| Crystal | Symmetry | Case | Functional | Mean atomic volume [A^3/atom] | expt. |
|---|---|---|---|---|---|
| La₂VO₅ | #62 | - | HSE06 | 15.3 | - |
| MgGa2SiP4 | Pmn21 | - | r2SCAN | 20.6 | - |
| Li₂S | #136 | - | r2SCAN | 18.1 | Li2S (Fm-3m): volume = 15.62 Å³/atom (diffraction) |
| triclinic Mn₄Al₁₁ | - | - | r2SCAN | 14.2 | volume = 14.45 Å³/atom (diffraction) |
| Cu₇GaAl₆O₁₄ | #148 | - | r2SCAN | 10.0 | - |
| CeHf7O16 | P-1 | - | r2SCAN | 11.9 | - |
| W₈CoAl | #65 | - | r2SCAN | 15.3 | - |
| GaAl3O6 | R3 | - | HSE06 | 8.7 | - |
| Ag₁₁As | #12 | ISPIN = 1 | r2SCAN | 17.5 | - |
| AgCuCdGeS₄ | #82 | - | HSE06+D3 | 20.7 | - |
| ScIn(PO₄)₂ | #119 | - | r2SCAN | 10.8 | - |
| Li₆SbAs | #141 | - | HSE06 | 15.8 | - |
| Ag₄(SO₄)Te | #198 | - | r2SCAN | 16.7 | - |
| Cu₆B₃CN₄ | #156 | - | r²SCAN+rVV10 | 8.7 | - |
| CsTaTeO₆ | #91 | - | PBEsol | 15.3 | - |
| NiIr2Ge6 | P-3m1 | - | r2SCAN | 16.6 | - |
| Cu6Si | Cmcm | - | r2SCAN | 11.5 | - |
| Pb₄O₇ | #2 | - | HSE06 | 18.0 | - |
| KTi₃N₄ | #166 | - | r2SCAN | 11.1 | - |
| Pd₄Pt₂SnSi₂ | #6 | - | r2SCAN | 15.3 | - |
| AgZnAlTe₃ | #8 | - | r²SCAN+rVV10 | 29.6 | - |
| Cu₅Al₅GeO₁₂ | #10 | - | r²SCAN+U+rVV10 | 10.3 | - |
| Sc₃Ti₃C₅ | #8 | - | r2SCAN | 12.6 | - |
| Na₂Sr₃CaZn₅Si₅ | #160 | - | r²SCAN+rVV10 | 22.3 | - |
| YSc15SnSi15O56 | C2 | - | r2SCAN | 9.4 | - |
| BaCaCoN2 | C2/m | - | r2SCAN | 19.1 | - |
| TiTaP₂ | #166 | - | r2SCAN | 16.8 | - |
| Cu2CdGeTe4 | I-42m | - | HSEsol | 27.8 | - |
| GdZr₇O₁₅F | #8 | - | r2SCAN | 11.7 | - |
| Cd₂Ti₄N₃ | #164 | - | r2SCAN | 12.7 | - |
| AgSn₂Te₃ | #123 | - | r2SCAN | 29.4 | - |
| Ta6C5 | Cmmm | - | r2SCAN | 11.9 | - |